DFT results

| crystal | symmetry | functional | a [angstrom] | b [angstrom] | c lattice constant [angstrom] | expt. |
|---|---|---|---|---|---|---|
| BaCoF4 | Cmc21 | HSEsol | 4.135 | 14.525 | 5.827 | a = 4.21 Å (on the paper's own axes) |